DFT results

formula  space group  case  method  remark  calculated VBM–CBM gap [eV]  observed
K2NiF4-type dibarium stannate  -  +1% uniaxial strain along [001]  GW (G₀W₀@HSE06)  -  5.06  -
Cd₃Zn₃S₂Te₄  Cm, monoclinic  +1.5% biaxial strain in the (001) plane  DFT (LDA)  doubtful: the gap is so narrow that the bands may be crossed or inverted  0.02  -
Ba₄Zn₅Bi  C2/m, monoclinic  -  DFT-HSE06  -  0.00  -
Zr₃W₂  I4/mmm, tetragonal  on the lattice of Ta3W2  DFT-HSE06  -  0.00  -
AgCu  Amm2, orthorhombic  -  DFT-r2SCAN  -  0.00  -
K2LiIrH6  P-3m1  -  PBEsol0+SOC  -  5.07  -
Au₄Ag₂ZnCd  I4/mmm, tetragonal  +1% uniaxial strain along [110]  SCAN+rVV10  -  0.00  -
Ga₂Al₃As₄N  R3m, rhombohedral  -  EV93  -  0.00  -
GaAl₂N₃  Immm, orthorhombic  +1.5% biaxial strain in the (010) plane, other dimensions held  DFT-HSE06  -  3.90  GaAl2N3 (alloy, P63mc): band gap 4.87 eV (film, optical transmittance and reflectance)
ZrMoW₄  F4̄3m, cubic  -  DFT-HSE06  -  0.00  -
Mg₃STe₂  Imm2, orthorhombic  -  AM05  -  1.98  -
CdPb₃Se₂STe  Cm, monoclinic  -  DFT-HSE06  -  1.61  -
TiNbGeC  P3̄m1, trigonal  -  DFT-HSE06  -  0.00  -
Li₃BrI₂  I4/mmm, tetragonal  -  DFT-r2SCAN  -  5.08  -
CaF2  Fm-3m  started as Immm  PBEsol+D3  -  7.37  band gap 12.1 eV
Cs₂Y₂MgCdSe₆  Amm2, orthorhombic  on the lattice of Cs2Y2MgZnSe6  DFT-HSE06  -  3.24  -
TiAs₂O₆F₂  P3̄m1, trigonal  on the lattice of HfAs2O6F2  r2SCAN+D3(BJ)  -  2.66  -
LuC₃O₆H₃  R3m, rhombohedral  -  DD-RSH-CAM  -  8.26  -
BaSrPt2As2  P-3m1  -  DFT-r2SCAN  -  0.00  -
AgAuO₂  Pmmm, orthorhombic  -  DFT-PBEsol  -  0.00  -
HfZrRu₂Sb₂  P4̄m2, tetragonal  +2.4% uniaxial strain along [110]  DFT-HSE06  -  0.00  -
Ca₂Ag  I4/mmm, tetragonal  -  DFT-HSE06  -  0.00  -
TiCu3  P63/mmc  on the lattice of TiRh3  r2SCAN+SOC  -  0.00  -
yttrium oxide bromide  P4/nmm, tetragonal  on the lattice of LaOBr  DFT-HSE06  -  4.89  -
ScTiW  Imma, orthorhombic  -  HISS  -  0.00  -
Nb₅AlC₂  P6̄m2, hexagonal  -  HSE12s  -  0.00  -
CsRbLa2O4  P-6m2  +3% biaxial strain in the (0001) plane, other dimensions held  DFT-PBEsol  -  3.06  -
Pd₉AlIn₂  Immm, orthorhombic  +1.6% biaxial strain in the (001) plane  DFT-HSE06  -  0.00  -
FeIr₃  Fmmm, orthorhombic  -  r2SCAN+SOC  -  0.00  -
paramontroseite vanadium(IV) oxide  -  -  r2SCAN+SOC  -  0.00  VO2 (monoclinic M): band gap 0.7 eV (approximate, insulating low-temperature phase)
YZrBi  P4/nmm  -  OFR2  -  0.00  -
GeSiC₂  R3m, rhombohedral  +1% uniaxial strain along [0001], other dimensions held  B3LYP  -  1.79  -